DFT results

According to PBEsol+SOC, a neutral missing Ra atom (VRa) in MnRa2F6 (space group P-3m1) (cell size N_atoms = 27) (remark: doubtful: the cell's symmetry or starting geometry may have kept it from a lower structure) has a largest spin moment on one atom of 3.940 μB. According to MGGAC, CdV2Br6 (space group C2/m) has a largest spin moment on one atom of 2.702 μB. According to vdW-DF-cx, a (010) film of NiSrF4 (with a thickness of about 7 Å, orientation given in the ordered crystal's own axes) (remark: not the ground state) has a largest spin moment on one atom of 1.681 μB. At the HLE17 level, NiWO4 (space group P2/c) (remark: not the ground state) shows a largest spin moment on one atom of 1.623 μB. Experiment gives it an ordered moment of 2.25 μB (for Ni, by neutron diffraction, on a single crystal). According to HSE06, AlMn3Te6 (space group P1) has a largest spin moment on one atom of 4.266 μB. At the HSE06 level, the (001) SnCr4S8 surface (space group F-43m) (t_film = 5.0 Å) shows a largest spin moment on one atom of 2.981 μB. According to HSE06, a neutral missing Fe atom (VFe) in Ni5Pd2Fe (space group Pbam) (cell size N_atoms = 32) has a largest spin moment on one atom of 3.592 μB. At the HSE06 level, the (001) surface of NaRhF6 (space group Fm-3m) (8.3 Å film) shows a largest spin moment on one atom of 1.176 μB. According to r²SCAN, Se incorporated on the Br sublattice (SeBr) in CaRbBrI2 (space group P2_1/m) (1 out of 6) (remark: doubtful: the result may have an error that comes from the set-up or the analysis) has a largest spin moment on one atom of 0.678 μB. According to HSE06, V7TiO16 (space group P1) has a largest spin moment on one atom of 0.862 μB. According to GGA-PBEsol, ZnTbRbTe3 (space group Cmcm) (remark: not the ground state) has a largest spin moment on one atom of 5.827 μB. According to HLE17, a sheet of VPt3S4Se4 has a largest spin moment on one atom of 1.802 μB. According to HISS, a Re-for-Sn substitution in alpha-PbO2-type SnO2 (substitution level 1/8) (remark: doubtful: differences from other cells or methods may come from unequal k-meshes, smearings or other settings) has a largest spin moment on one atom of 1.851 μB. At the GGA-PBEsol level, Ag incorporated on the Ni sublattice (AgNi) (site 4 of 4) in Ni4Co7Ru (space group P3m1) (25% Ag substitution) shows a largest spin moment on one atom of 1.721 μB. At the LDA level, the (010) surface of FeGeOS (space group P212121) (3.6 Å film) shows a largest spin moment on one atom of 0.001 μB. According to HSE06, the (100) MnLi2TeO6 surface (space group C2) (t_film = 7.1 Å) has a largest spin moment on one atom of 2.715 μB. According to BEEF-vdW, NpNaCO5 (space group Pmn2_1) has a largest spin moment on one atom of 2.131 μB. According to TASK, Zn substituting for Au in Cs3Au2I (space group P4/mmm) (12.5% Zn) has a largest spin moment on one atom of 0.062 μB. At the BEEF-vdW level, GdSeO3Cl (space group Pnma) shows a largest spin moment on one atom of 6.758 μB. At the HSEsol level, Sn incorporated on the Sb sublattice (SnSb) in AlIn2P2Sb (space group Cm) (1 out of 5) shows a largest spin moment on one atom of 0.144 μB. At the HSEsol level, the (010) surface of AgCo2NiF8 (space group Cmmm) (10.2 Å film) (remark: not the ground state) shows a largest spin moment on one atom of 3.056 μB. According to HSE06, VCs2Br6 (space group Fm-3m) has a largest spin moment on one atom of 1.099 μB. At the r²SCAN level, the (010) NiRb4O4 surface (space group C2/m) (t_film = 12.7 Å) shows a largest spin moment on one atom of 0.923 μB. At the r²SCAN level, a neutral Li interstitial defect (Li_i) in Lu2Ba2O5 (space group Ima2) (cell size N_atoms = 36) shows a largest spin moment on one atom of 0.024 μB.